compound, space group, system, functional, result, measured
GaAs, -, -, GGA-PBE, a-axis lattice constant 5.750 Å; mass per unit volume 5.053 g/cm^3; mean NN distance 2.490 Å; average distance from Ga to its 4 nearest neighbors 2.490 Å, "a = 5.653 Å (zincblende, table headed low temperature), density = 5.31 g/cm³ (cubic, 298 K)"
GaPO4, "I-4, #82", "germanium-on-phosphorus substitution, 1/5 substitution", GGA-PBE, a-axis lattice constant 5.047 Å; c 7.600 Å; average nearest-neighbor distance at the 4-coordinate dopant site 1.763 Å; atomic volume change ΔΩ/Ω0 3.322 %, -
SnGe2SeTe2, "P3m1, #156", -, r²SCAN, a-axis lattice constant 4.195 Å; c 10.99 Å, -
GeSi11, P1, "As substituting for Si (site 4 of 6), 1 in 33", GGA-PBE, a-axis lattice constant 5.487 Å; b-axis lattice constant 6.734 Å; c 7.797 Å; average nearest-neighbor distance at the 4-coordinate dopant site 2.451 Å; atomic volume change ΔΩ/Ω0 0.063 %, -
NaLiTa2O6, "R3, #146", "hafnium-on-tantalum substitution (site 2 of 2), 1/8 substitution", GGA-PBEsol, a-axis lattice constant 5.360 Å; c 13.81 Å; average nearest-neighbor distance at the 6-coordinate dopant site 2.059 Å; atomic volume change ΔΩ/Ω0 1.233 %, -
WMoSe4, -, "antimony-on-selenium substitution (next to 2 Mo and 1 W) in a sheet, 1/24 substitution", GGA-PBEsol, a-axis lattice constant 3.270 Å; b-axis lattice constant 5.666 Å; thickness excluding van der Waals radii 3.693 Å; average nearest-neighbor distance at the 3-coordinate dopant site 2.759 Å; change in the in-plane area per atom 0.028 %, -
WMo3Se4Te4, "P3m1, #156", -, PBE+D3(BJ), a-axis lattice constant 3.385 Å; c 26.45 Å, -
In3NPAs, "P3m1, #156", -, GGA-PBEsol, a-axis lattice constant 3.981 Å; c 9.941 Å; mass per unit volume 5.652 g/cm^3; mean NN distance 2.368 Å; shortest interatomic distance 2.154 Å, -
ZrTiBr3Cl3, "P31m, #157", -, PBE+D3(BJ), a-axis lattice constant 6.512 Å; c 5.965 Å, -
SnSi3Ge4, Pmm2, -, GGA-PBEsol, a-axis lattice constant 4.019 Å; b-axis lattice constant 8.045 Å; c 5.687 Å, -
In2SeS, -, 2D form, GGA-PBE, a-axis lattice constant 3.988 Å; thickness excluding van der Waals radii 5.274 Å, -
L12 AuCu3, Pm-3m, "Cd substituting for Au, 1 in 8", GGA-PBE, a-axis lattice constant 3.793 Å; average nearest-neighbor distance at the 12-coordinate dopant site 2.702 Å; atomic volume change ΔΩ/Ω0 0.647 %, -
HfSiC2, P3m1, "Al substituting for Si (site 2 of 2), 1 in 8", GGA-PBEsol, a-axis lattice constant 3.327 Å; c 10.89 Å; average nearest-neighbor distance at the 4-coordinate dopant site 2.072 Å; atomic volume change ΔΩ/Ω0 0.750 %, -
LaCuOS, P4/nmm, -, r²SCAN, a-axis lattice constant 3.977 Å; c 8.527 Å, "a = 3.994, c = 8.521 Å"
Al2O3, "R3m, #160", "silicon-on-aluminum substitution (6-fold site), 1/14 substitution", r²SCAN, a-axis lattice constant 3.010 Å; c 17.48 Å; average nearest-neighbor distance at the 6-coordinate dopant site 1.886 Å; atomic volume change ΔΩ/Ω0 1.302 %, -
InAl3N4, "Pm, #6", "tin-on-indium substitution, 1/4 substitution", GGA-PBE, a-axis lattice constant 5.259 Å; b-axis lattice constant 3.223 Å; c 5.637 Å; average nearest-neighbor distance at the 4-coordinate dopant site 2.118 Å; atomic volume change ΔΩ/Ω0 0.677 %, -
In3Ga2Te3Se2, "C2/m, #12", "bromine-on-selenium substitution, Br doping level: 25%", GGA-PBE, a-axis lattice constant 13.57 Å; b-axis lattice constant 6.050 Å; c 9.597 Å; average nearest-neighbor distance at the 6-coordinate dopant site 3.192 Å; atomic volume change ΔΩ/Ω0 3.193 %, -
Cs3TeH, "Pm-3m, #221", -, GGA-PBEsol, a-axis lattice constant 5.774 Å; mass per unit volume 4.550 g/cm^3; mean NN distance 3.126 Å; average distance from Cs to its 2 nearest neighbors 2.887 Å, -
MgHgS2, "R3m, #160", "aluminum-on-mercury substitution, biaxial ε∥ = +1.5% in (0001) ({111} in cubic indices), 1/7 substitution", GGA-PBEsol, a-axis lattice constant 4.158 Å; c 19.34 Å; average nearest-neighbor distance at the 4-coordinate dopant site 2.285 Å; atomic volume change ΔΩ/Ω0 -0.804 %, -
CdSn5O6, "Pmm2, #25", "fluorine-on-oxygen substitution (site 1 of 4), 1/12 substitution", r²SCAN+D3(BJ), a-axis lattice constant 3.672 Å; b-axis lattice constant 11.73 Å; c 4.727 Å; average nearest-neighbor distance at the 4-coordinate dopant site 2.369 Å; atomic volume change ΔΩ/Ω0 0.925 %, -
MnZn, "Pm-3m, #221", -, GGA-PBEsol, a-axis lattice constant 2.936 Å; mass per unit volume 7.893 g/cm^3; mean NN distance 2.543 Å; shortest interatomic distance 2.543 Å, a = 3.07 Å (diffraction)
MnFe2Co, Imm2, -, GGA-PBE, a-axis lattice constant 2.816 Å; b-axis lattice constant 4.029 Å; c 8.038 Å; mass per unit volume 8.214 g/cm^3; mean NN distance 2.451 Å; shortest interatomic distance 2.448 Å, -
PbGe, "P3m1, #156", "bismuth-on-lead substitution (site 1 of 3), 1/12 substitution", GGA-PBEsol, a-axis lattice constant 3.894 Å; c 11.96 Å; average nearest-neighbor distance at the 13-coordinate dopant site 3.557 Å; atomic volume change ΔΩ/Ω0 -0.263 %, -
Nb3CN2, P-6m2, -, r²SCAN, a-axis lattice constant 2.986 Å; c 8.594 Å, -
MgCd2ZnSe4, I-4, "Na substituting for Mg, 1 in 4", GGA-PBE, a-axis lattice constant 6.018 Å; c 12.25 Å; average nearest-neighbor distance at the 4-coordinate dopant site 2.780 Å; atomic volume change ΔΩ/Ω0 1.196 %, -
TaW, "Cmmm, #65", -, r²SCAN, a-axis lattice constant 3.228 Å; b-axis lattice constant 4.615 Å; c 4.525 Å; mass per unit volume 17.97 g/cm^3; mean NN distance 2.779 Å; shortest interatomic distance 2.779 Å, -
YTi2Ga4, "I4/mmm, #139", "silicon-on-gallium substitution, Si doping level: 25%", r²SCAN, a-axis lattice constant 6.628 Å; c 5.461 Å; average nearest-neighbor distance at the 9-coordinate dopant site 2.751 Å; atomic volume change ΔΩ/Ω0 -2.476 %, -
PdNiSi2, "Pmm2, #25", "carbon-on-silicon substitution (next to 2 Ni, 4 Pd and 4 Si), C doping level: 6.25%", r²SCAN, a-axis lattice constant 3.199 Å; b-axis lattice constant 3.197 Å; c 4.971 Å; average nearest-neighbor distance at the 10-coordinate dopant site 2.550 Å; atomic volume change ΔΩ/Ω0 -1.010 %, -
SrCu2Sb2, "P4/nmm, #129", -, GGA-PBE, a-axis lattice constant 4.587 Å; c 10.87 Å, "a = 4.516, c = 10.901 Å (CaBe2Ge2-type tetragonal, 300 K, powder XRD)"
TaNbMoP3, "R3, #146", "tellurium-on-phosphorus substitution, 1/12 substitution", GGA-PBEsol, a-axis lattice constant 5.705 Å; c 9.880 Å; average nearest-neighbor distance at the 6-coordinate dopant site 2.639 Å; atomic volume change ΔΩ/Ω0 2.959 %, -
YGa2N3, "P3m1, #156", "aluminum-on-gallium substitution (site 2 of 2), 1/8 substitution", r²SCAN, a-axis lattice constant 3.338 Å; c 8.350 Å; average nearest-neighbor distance at the 4-coordinate dopant site 1.952 Å; atomic volume change ΔΩ/Ω0 -0.694 %, -
rhombohedral graphite (C), "R-3m, #166", -, rev-vdW-DF2, a-axis lattice constant 2.466 Å; c 9.891 Å, "a = 2.461, c = 10.061 Å (graphite β, rhombohedral, hexagonal axes)"